Crystal & Space group & Case & Functional & Result & expt. \\
\hline
orthorhombic InGa$_6$As$_5$Sb$_2$ & Imm2 & at p = 3 GPa & HSE & calculated E$_g$ (direct) 0.823 eV & - \\
K2NiF4-type Ca2SiO4 & I4/mmm & - & WC & calculated E$_g$ (direct) 5.053 eV & - \\
monoclinic Zn$_2$HgBiI$_3$ & Pm & - & HSE & calculated E$_g$ (direct) 0.308 eV; hole effective mass m$_h$* harmonically averaged over directions 0.088 m₀ & - \\
tetragonal MgZn$_2$O$_3$ & I$\bar{4}$m2 & at p = 4 GPa & DD-RSH-CAM & calculated E$_g$ (direct) 4.810 eV & MgZn2O3 (alloy, P63mc): band gap = 3.99 eV (film, optical transmission) \\
tetragonal ordered Sn$_{0.25}$Si$_{0.75}$ & P$\bar{4}$m2 & -3% [100] uniaxial strain & HSE & calculated E$_g$ (direct) 0.702 eV & - \\
Zn3S2Te & P63mc & - & TASK & calculated E$_g$ (direct) 1.651 eV & - \\
tetragonal LaZr$_2$NbO$_8$ & I$\bar{4}$ & - & GW (G0W0 from r2SCAN) & calculated E$_g$ (direct) 5.408 eV & - \\
Sr2PtH4 & I4/mmm & -2% biaxial strain in the (001) plane & optB88-vdW & calculated E$_g$ (direct) 1.190 eV & - \\
HgPb2I4 & C2/m & - & DD-RSH-CAM & calculated E$_g$ (direct) 3.307 eV & - \\
tetragonal K$_6$S$_2$Se & I4/mmm & - & r²SCAN & calculated E$_g$ (direct) 2.668 eV & - \\
Li2TiN2 & P-3m1 & - & GW (G0W0 from PBE) & calculated E$_g$ (direct) 2.451 eV & - \\
tetragonal MgGeP$_2$ & P$\bar{4}$m2 & -1% [100] uniaxial strain & HSE03 & calculated E$_g$ (direct) 0.876 eV; strain energy 0.820 meV atom⁻¹; uniaxial stress (+ tensile, − compressive) -1.199 GPa & unstrained MgGeP2 (sphalerite, F-43m): band gap = 2.0 eV \\
orthorhombic MgZn$_2$SeTe$_2$ & Imm2 & +2.25% shear deformation between [100] and [010] & GGA-PBEsol & calculated E$_g$ (direct) 1.515 eV & - \\
orthorhombic ordered Sn$_{0.125}$Ge$_{0.125}$Si$_{0.75}$ & Pmm2 & - & PBE0 & calculated E$_g$ (direct) 1.555 eV & - \\
TeO3 & R-3c & +1.6% uniaxial strain along [0001], other dimensions held & GW (G0W0 from HSE06) & calculated E$_g$ (direct) 3.675 eV & - \\
3R-WS$_2$ & - & -1.2% [1$\bar{1}$00] uniaxial strain & DFT-LDA & calculated E$_g$ (direct) 1.879 eV & unstrained WS2 (3R, R3m): smallest direct gap = 2.06 eV (77 K, A exciton transition energy, exciton binding not added) \\